First-principles data

barium metaplumbate [R3m] | PBEsol | lowest ω_opt(Γ) (< 0 if imaginary): 37.88 1/cm
HfMoTi2N4 [Pmm2] | r2SCAN | atomic volume: 10.1 A^3/atom
Zr2TaIr [P4_2/mmc] | PET-MAD-S 1.6 (machine-learned potential) | ΔEf: -0.45 eV/atom
aluminum selenide [Imm2] | LDA | atomic volume: 23.6 A^3/atom [lab value: Al2Se3 (Cc): volume = 24.63 Å³/atom (diffraction)]
GaAl2N3 [Imm2], at p = 6 GPa | HSE06+BSE | index of refraction at 589 nm (excitons included): 2.280 [lab value: GaAl2N3 (alloy, P63mc): refractive index = 2.211 (film, along c, prism coupling at 632.8 nm)]
MoAl5 [R-3c] | HSE06 | DOS within ~0.4 eV of EF: 0.228 states/eV per atom
Cd3Mg2STe4 [R3m] | HSE06 | calculated energy gap: 1.33 eV
ordered AlP0.8As0.2 [I-4], at p = 1 GPa | LDA | atomic volume: 20.4 A^3/atom
gallium(III) sulfide [C2/m] | r2SCAN+D3(BJ) | lowest ω_opt(Γ) (< 0 if imaginary): 37.77 1/cm
Zr3TaC [Pm-3m], using the Ti3TaC cell parameters | LDA | DOS within ~0.2 eV of EF: 0.696 states/eV per atom
Hg5SSeTe3 [R3m], -2% uniaxial strain along [0001] | Stillinger-Weber (force field) | lowest ω_opt(Γ) (< 0 if imaginary): 22.70 1/cm
NaLi2Zr3Rh3Sn3 [Imm2], at p = 9 GPa | HSE06 | calculated minimum direct band gap: 1.937 eV